Compound; Space group; Case; Method; Remark; Result; measured
Ga3Al2Sb5; C2; -; hybrid DFT (HSE06); -; theoretical band gap 1.31 eV; Al0.4Ga0.6Sb (alloy, F-43m): band gap = 1.16 eV (300 K, cast ingot, p-type 8.6e17 to 2.8e18 cm-3, optical)
CaCu2Sn; R-3m; -; hybrid DFT (HSE06); -; volume 21.1 Å³/atom; -
ordered Zn0.2Hg0.8Se0.8Te0.2; I-4m2, tetragonal; -; MACE-MPA-0 (machine-learned potential); without LO-TO splitting; top optical phonon 179 cm-1; -
ordered Sn0.25Si0.75; P-6m2, hexagonal; +0.5% uniaxial strain parallel to [0001]; DFT (PBEsol); -; "lowest optical phonon at the zone centre (negative if imaginary) 47.30 cm⁻¹; mean lattice thermal conductivity at 300 K 32.20 W/(m K); lattice thermal conductivity across the c axis at 300 K 38.52 W/(m K); lattice thermal conductivity along the c axis at 300 K 19.55 W/(m K); mean lattice thermal conductivity at 300 K with a single isotope of each element 34.92 W/(m K)"; -
MgCu2SnTe3Se; Cm; -; DFT (r2SCAN); -; energy of formation -0.43 eV/atom; -
LiScTe2; P-3m1, trigonal; -; DFT (r2SCAN); -; "lattice constant a 4.148 Å; lattice constant c 6.986 Å; density 4.899 g/cm³; mean distance to the nearest neighbour 2.951 Å; mean distance from Sc to its 6 nearest neighbours 2.937 Å"; -
Nb2TiSiC4; P3m1, trigonal; -; DFT (PBEsol); -; volume 12.7 Å³/atom; -
HfNiCu; I4mm; -; WC; -; "density of states within about 0.2 eV of the Fermi level 0.393 states/eV per atom; mean Fermi velocity 4.835 10⁵ m/s"; -
CsPN2; Fd-3m, cubic; -; BLYP; doubtful: it includes the strain energy of another functional's geometry; energy of formation -0.24 eV/atom; -
Ti; P6/mmm, hexagonal; +1.5% uniaxial strain parallel to [0001]; PET-MAD-S 1.6 (machine-learned potential); -; volume 17.3 Å³/atom; unstrained Ti (P63/mmc): volume = 17.66 Å³/atom (diffraction)
NbWRuC3; Amm2, orthorhombic; -; LAK; -; volume 10.7 Å³/atom; -
PbSn; Pmma, orthorhombic; -; DFT (PBEsol); -; bulk modulus 35 GPa; -